crystal, symmetry, system, theory, remark, result, lab value
Co2AgAl2, R-3m, -, GGA-PBEsol, doubtful, total magnetic moment per atom 0.48 μB per atom, -
Cd3MnO4, "Pm-3m, cubic", -, GGA-PBEsol, not the ground state, total magnetic moment per atom 0.61 μB per atom, -
Co2S6Ta9, "P-62m, hexagonal", +1.5% (0001) biaxial strain, GGA-PBE, -, V/N 18.3 Å³ per atom, -
PtSiZr, "F-43m, cubic", constrained to the TiPtSi lattice, GGA-PBE, -, theoretical minimum direct band gap 1.929 eV, -
Sr2HfTiO6, Pmm2, -, GGA-PBEsol, doubtful, electron effective mass 1.82 m0, -
Cu2InO4Sc, "C2/m, monoclinic", -, WC, -, theoretical band gap E_g 1.15 eV, -
CoHO2, "Cmcm, orthorhombic", -, LDA, -, V/N 7.3 Å³ per atom, CoHO2 (P63/mmc): volume 7.77 Å³/atom (diffraction)
O8Si2SnTi, "C2, monoclinic", constrained to the SnSi2GeO8 lattice, r²SCAN, -, electron effective mass 0.83 m0, -
β′-AgZn, "Pm-3m, cubic", +2.25% [110] uniaxial strain, GGA-PBEsol, -, "near-Fermi-level density of states (DOS, window half-width ≈ 0.2 eV) 0.244 states/eV per atom; avg. Fermi velocity v_F 14.16 10⁵ m/s", -
La2O6ScTi, "R-3, rhombohedral", -, SevenNet-0 (machine-learned potential), without LO-TO splitting, highest Γ-point phonon frequency 585 1/cm, -
AlInPSb, "Pmm2, orthorhombic", +1.5% [010]/[100] shear strain, MACE-MPA-0 (machine-learned potential), -, lowest ω_opt(Γ) (< 0 if imaginary) 66.29 1/cm, -
Pb2ZrTiO6, Cm, -, SevenNet-l3i5 (machine-learned potential), -, formation enthalpy -2.37 eV per atom, -
Au2InNi2, "P3m1, trigonal", -, PET-OMat-S (machine-learned potential), -, lowest ω_opt(Γ) (< 0 if imaginary) 12.76 1/cm, -
Co3NiSi8, Cmmm, -, GGA-PBE, -, "near-Fermi-level density of states (DOS, window half-width ≈ 0.4 eV) 0.270 states/eV per atom", -
Ag2NbO6Ta, "P4/m, tetragonal", -, GGA-PBE, -, elastic Debye temperature θ_D 468.1 K, -
AsNb3P2, "Cm, monoclinic", "25% unlike-species pairs, Cm ordering", GGA-PBE, -, formation enthalpy -0.90 eV per atom, -
ordered Sn0.25Si0.75, "P-4m2, tetragonal", -, GGA-PBE, without LO-TO splitting, highest Γ-point phonon frequency 442 1/cm, -
Mo2STe3, P-3m1, -0.75% biaxial strain in the (0001) plane, rev-vdW-DF2, -, unit-cell parameter a 3.413 Å; unit-cell parameter c 27.40 Å; ρ_calc 7.289 g/cm3; average nearest-neighbor distance 2.628 Å; minimum first-shell coordination distance d_min of Mo 2.453 Å; largest Mo–ligand distance in the first coordination shell 2.726 Å, -
HfPtS2Se2, "P-3m1, trigonal", -, rev-vdW-DF2, -, formation enthalpy -0.94 eV per atom, -
zinc-blende indium phosphide, -, -1.5% [110] uniaxial strain, GGA-PBE, -, theoretical minimum direct band gap 0.611 eV, "unstrained InP (zincblende, F-43m): band gap 1.42 eV (0 K)"
zinc-blende gallium antimonide, -, -, PET-MAD-S 1.6 (machine-learned potential), -, polycrystalline shear modulus in the Voigt-Reuss-Hill approximation 28.73 GPa; Hill-averaged Young's modulus 72.00 GPa; c11 74.47 GPa; c12 35.66 GPa; c44 37.38 GPa; Poisson's ratio (Hill) 0.253, "shear modulus 34.2 GPa (isotropic average of measured elastic constants), Young's modulus 76 GPa (cubic, 298 K), C11 88.3 GPa, C12 40.33 GPa (single crystal, 293 K, ultrasonic), C44 43.22 GPa (cubic), Poisson's ratio 0.31 (zincblende)"
Zn2STe, P-4m2, -, PET-OMat-S (machine-learned potential), without LO-TO splitting, highest Γ-point phonon frequency 247 1/cm, -
Au3Cu3Sn2, "Amm2, orthorhombic", +4.5% [100] uniaxial strain, GGA-PBEsol, -, V/N 16.5 Å³ per atom, -
Fe3GeC2, P63/mmc, -, GGA-PBE, -, formation enthalpy 0.21 eV per atom, -
Cl8Ge3, "P21/c, monoclinic", -, rSCAN, -, hole conductivity effective mass (directional harmonic mean) 1.414 m0, -
magnesium sulfide (MgS), "F-43m, cubic", -, r²SCAN, doubtful: it includes the strain energy of another functional's geometry, formation enthalpy -1.67 eV per atom, "MgS (rock salt, Fm-3m): formation enthalpy -346 kJ/mol"
PtNiSi2, Cc, -, GGA-PBEsol, -, "near-Fermi-level density of states (DOS, window half-width ≈ 0.4 eV) 0.274 states/eV per atom", -
Co2FeMn, "P2/m, monoclinic", -, MEAM (force field), without LO-TO splitting, highest Γ-point phonon frequency 290 1/cm, -
zirconium silicate (ZrSiO4), "I-4m2, tetragonal", -, MACE-MPA-0 (machine-learned potential), -, V/N 11.8 Å³ per atom, ZrSiO4 (I41/amd): volume 10.91 Å³/atom (diffraction)
NbS4Ti, -, "2D form, constrained to the NbWS4 lattice", r²SCAN, -, "near-Fermi-level density of states (DOS, window half-width ≈ 0.2 eV) 0.195 states/eV per atom; spin polarization near E_F 88.59 %; maximum site-projected spin moment 0.336 μ_B", -
ordered InP0.25As0.75, "Cmm2, orthorhombic", -, GGA-PBE, -, lowest ω_opt(Γ) (< 0 if imaginary) 49.19 1/cm, -
SSeSn, -, "2D form, +2.4% in-plane biaxial strain", SCAN, doubtful, IP 6.61 eV, -